Compound & Symmetry & System & Method & Result & experimental value \\
\hline
ordered Ta0.2Nb0.8W & P4/mmm, no. 123 & - & r²SCAN & unit cell dimension a 3.227 Å; cell parameter along the c axis 16.13 Å; density 14.55 g/cm^3; mean nearest-neighbour distance 2.793 Å & - \\
Mg2Pb3S3Se2 & Imm2, no. 44 & (001) in-plane biaxial strain of -1% & HSE & unit cell dimension a 3.978 Å; b-axis length 5.797 Å; cell parameter along the c axis 20.80 Å; density 6.399 g/cm^3; mean nearest-neighbour distance 2.744 Å; shortest center-to-vertex distance in the Pb coordination polyhedron 2.808 Å & - \\
Al3InN3Sb & P3m1, no. 156 & - & rev-vdW-DF2 & unit cell dimension a 3.142 Å; cell parameter along the c axis 14.11 Å; density 4.950 g/cm^3; mean nearest-neighbour distance 2.056 Å & - \\
CoIr2Zr4 & R-3m, no. 166 & (0001) in-plane biaxial strain of +2% & GGA-PBEsol & unit cell dimension a 4.626 Å; cell parameter along the c axis 21.55 Å; density 10.08 g/cm^3; mean nearest-neighbour distance 2.710 Å; shortest center-to-vertex distance in the Ir coordination polyhedron 2.710 Å; distance from iridium to the furthest atom in its first coordination sphere 2.837 Å & - \\
rhombohedral perovskite AlBiO3 & - & (11-20) in-plane biaxial strain of -0.5% & HSE & unit cell dimension a 5.348 Å; cell parameter along the c axis 13.29 Å; density 8.562 g/cm^3; mean nearest-neighbour distance 1.947 Å; shortest center-to-vertex distance in the Bi coordination polyhedron 2.270 Å; distance from bismuth to the furthest atom in its first coordination sphere 2.537 Å & unstrained AlBiO3 (R3c): a = 5.375, c = 13.391 Å (powder); unstrained AlBiO3 (perovskite, R3c): density 8.201 g/cm³ (from unit-cell volume) \\
As4Ga4In3Sb3 & R3m, no. 160 & (10-10) in-plane biaxial strain of -3% & r²SCAN & unit cell dimension a 4.324 Å; cell parameter along the c axis 71.46 Å; density 5.700 g/cm^3; mean nearest-neighbour distance 2.529 Å; shortest center-to-vertex distance in the As coordination polyhedron 2.413 Å; distance from arsenic to the furthest atom in its first coordination sphere 2.619 Å & - \\
SSeTa & Pm, no. 6 & - & r2SCAN+D3(BJ) & unit cell dimension a 5.886 Å; b-axis length 3.408 Å; cell parameter along the c axis 12.54 Å; density 7.833 g/cm^3; mean nearest-neighbour distance 2.496 Å; β (conventional cell) 100.1 deg & - \\
BeZn2Te2Se & Cm & - & GGA-PBEsol & unit cell dimension a 21.25 Å; b-axis length 4.086 Å; cell parameter along the c axis 7.058 Å; density 5.443 g/cm^3; mean nearest-neighbour distance 2.441 Å; β (conventional cell) 109.3 deg & - \\